formula & symmetry & measured & theory & atomic volume [Å3/atom] \\
\hline
triclinic magnesium perchlorate & P-1 & Mg(ClO4)2 (P21/c): volume = 12.82 Å³/atom (296 K, diffraction) & r²SCAN+rVV10 & 12 \\
rhombohedral Lu$_{2}$CI$_{2}$ & R-3m & - & rev-vdW-DF2 & 25 \\